Calculated properties

crystal	symmetry	case	method	calculated widest gap near the Fermi level [eV]	calculated gap between filled and empty levels [eV]	measured
Sr4OCl6	P63mc	-	DD-RSH-CAM	8.053	8.053	-
ilmenite-type CaSnO3	-	Si on the Sn site, substituted fraction x = 1/8	hybrid DFT (HSE06)	4.756	4.756	undoped CaSnO3 (R-3): band gap 4.4 eV (powder, optical absorption)